At the HSE06 level, Mg$_{2}$SnSiN$_{4}$ in Aem2, No. 39 shows an average volume per atom of 12 Å³/atom. According to HSE06, BaYRe$_{4}$P$_{4}$ in P4/mmm, No. 123 (P = 3 GPa) has an average volume per atom of 18 Å³/atom. According to r²SCAN, PtCo$_{2}$CuRuAl$_{5}$ in Cm, No. 8 has a unit-cell edge length a of 12.01 Å, a length of lattice vector b of 4.008 Å, a lattice constant c of 6.869 Å, a density ρ of 7.344 g/cm³, an average distance from each atom to its closest neighbor of 2.442 Å and an angle β between the conventional lattice vectors a and c of 123.1 degrees. At the r²SCAN level, LaBiFe$_{2}$O$_{6}$ in Pmn2$_{1}$, No. 31 shows a maximum spin magnetic moment on a single atom of 4.140 μ_B. At the r²SCAN level, EuAgTeF in P4/nmm (+3% uniaxial strain along [110]) shows a calculated E$_{gap}$ of 0.2 eV. At the PET-OMat-S (machine-learned potential) level, Cr$_{2}$TaNbC$_{4}$ in Imma, No. 74 (ordered, space group Imma, 62% unlike pairs) (remark: not the ground state) shows a polycrystalline transverse sound velocity of 4.046 km s⁻¹ and a Debye characteristic temperature from elastic data of 615.6 K. According to HSE06, HfFeH in Pmma, No. 51 has a magnetic moment of 0.3 μB per atom. According to PBEsol, V$_{4}$TaIr$_{5}$ in P4/mmm, No. 123 has a N(E) within ~0.2 eV of E$_{F}$ of 1.040 states/eV per atom. According to PET-OMat-S (machine-learned potential), Ta3Fe in Pm-3n has an average volume per atom of 16 Å³/atom. At the r²SCAN level, Rh$_{5}$Ge in C2/m, No. 12 (biaxial ε$_{∥}$ = -1.5%, (001) plane) shows a unit-cell edge length a of 4.597 Å, a length of lattice vector b of 7.999 Å, a lattice constant c of 4.678 Å, a density ρ of 11.98 g/cm³, an average distance from each atom to its closest neighbor of 2.646 Å and a minimum first-shell distance around Ge of 2.655 Å. At the PBEsol level, YbSbO4 in I41/amd shows a bulk elastic modulus of 143 GPa. According to r²SCAN, manganese monoboride in I4$_{1}$/amd, No. 141 (P = 10 GPa) has an average volume per atom of 8 Å³/atom. In the lab, MnB (Pnma) at ambient pressure shows a volume of 8.59 Å³/atom (300 K, diffraction). According to PET-OMat-S (machine-learned potential), Cd$_{4}$S$_{2}$SeTe in R3m, No. 160 has a C44 of 28.82 GPa, a Poisson's ratio (Voigt–Reuss–Hill average) of 0.312, a longitudinal sound velocity v$_{l}$ (polycrystalline) of 3.846 km s⁻¹, a polycrystalline transverse sound velocity of 2.009 km s⁻¹ and a Debye characteristic temperature from elastic data of 233.8 K. According to PET-MAD-S 1.6 (machine-learned potential), calcium hexaboride in Pm$\bar{3}$m, No. 221 has an average volume per atom of 10 Å³/atom. Experiment gives it a volume of 10.21 Å³/atom (diffraction). According to HSE06, BaCa3S4 in Cmmm has a calculated E$_{gap}$ of 3.2 eV. According to PBEsol, Sc$_{3}$Al in P4/mmm, No. 123 (in the Pu$_{3}$Al lattice) has an average distance from each atom to its closest neighbor of 2.955 Å and a mean radius of the first coordination shell around the scandium site of 2.955 Å. At the PBEsol level, Mo2Ru3Ni3 in P-6m2 shows a ΔH$_{f}$ of -0.1 eV atom⁻¹. According to HSE06+BSE, Cs2HfF4Cl2 in C2/m has an E$_{B}$ of the lowest-lying direct exciton of 2.384 eV, a lowest bright exciton energy of 4.878 eV and a BSE refractive index at 589 nm of 1.703. According to MACE-MPA-0+D3(BJ) (machine-learned potential), HgScAlSe2Te2 in C2 has a bulk elastic modulus of 28 GPa. According to PBEsol, ordered CdSe$_{0.5}$Te$_{0.5}$ in P3m1, No. 156 has a ΔH$_{f}$ of -0.5 eV atom⁻¹. According to PET-OMat-S (machine-learned potential), Fe$_{3}$GaN in Cmcm, No. 63 (biaxial ε$_{∥}$ = +1%, (001) plane) has an E$_{strained}$ − E$_{unstrained}$ of 1.559 meV atom⁻¹ and an average in-plane stress (tensile positive) of 2.230 GPa. At the MACE-MPA-0 (machine-learned potential) level, In$_{2}$Al$_{4}$PSb$_{5}$ in Cm, No. 8 (biaxial ε$_{∥}$ = -3.6%, (001) plane) shows an E$_{strained}$ − E$_{unstrained}$ of 26.73 meV atom⁻¹ and an average in-plane stress (tensile positive) of -4.080 GPa. At the PBEsol level, ZrIr$_{2}$SiGe in I4mm, No. 107 shows a ΔH$_{f}$ of -0.8 eV atom⁻¹. According to LDA, silver aluminum sulfide in P3m1, No. 156 (sheared by +4.5% between the [1$\bar{1}$00] and [0001] axes) (remark: doubtful) has an electron effective mass m* of 0.37 m_e. According to optB88-vdW, TiMoGe$_{2}$Si$_{2}$ in F222, No. 22 has an average volume per atom of 15 Å³/atom. At the rev-vdW-DF2 level, cesium hexafluoroaluminate in I4/m, No. 87 shows an electron effective mass m* of 0.42 m_e. According to MACE-MPA-0 (machine-learned potential), Cs2MnBr4 in I4/mmm (remark: not the ground state) has a ΔH$_{f}$ of -1.6 eV atom⁻¹. According to PET-MAD-S 1.6 (machine-learned potential), Y$_{6}$Sb$_{5}$S in C2/m, No. 12 has a ΔH$_{f}$ of -1.5 eV atom⁻¹. According to HSE06, A-type yttrium oxide has a calculated minimum vertical band gap of 6.080 eV, a Voigt–Reuss–Hill shear modulus of 49.74 GPa, a polycrystalline Young's modulus (Hill) of 134.5 GPa, a C11 of 263.8 GPa, a C12 of 149.1 GPa and a C13 of 98.95 GPa. When Y2O3 (Ia-3) is measured, the band gap is 5.8 eV and the shear modulus is 66.3 GPa (single crystal, 295 K, Brillouin spectroscopy). When Y2O3 (cubic, Ia-3) is measured, the Young's modulus is 179 GPa (ceramic). At the HSE06 level, CrFe$_{2}$Al in P4/mmm, No. 123 shows a N(E) within ~0.2 eV of E$_{F}$ of 0.428 states/eV per atom and a mean carrier speed at the Fermi energy of 3.391 10⁵ m/s. At the PBEsol level, ZrIr$_{7}$ in Fm$\bar{3}$m, No. 225 (+2% [110] uniaxial strain) shows a N(E) within ~0.2 eV of E$_{F}$ of 0.748 states/eV per atom, an E$_{strained}$ − E$_{unstrained}$ of 8.973 meV atom⁻¹ and an applied uniaxial stress (σ > 0 for tension) of 9.599 GPa. At the PET-MAD-S 1.6 (machine-learned potential) level, ordered Si$_{0.5}$Ge$_{0.2}$Sn$_{0.3}$ in Imm2, No. 44 shows a Voigt–Reuss–Hill shear modulus of 37.18 GPa, a polycrystalline Young's modulus (Hill) of 93.89 GPa, a Poisson's ratio (Voigt–Reuss–Hill average) of 0.263, a theoretical Vickers hardness (H$_{v}$, empirical model) of 5.614 GPa, a longitudinal sound velocity v$_{l}$ (polycrystalline) of 5.186 km s⁻¹ and a polycrystalline transverse sound velocity of 2.942 km s⁻¹.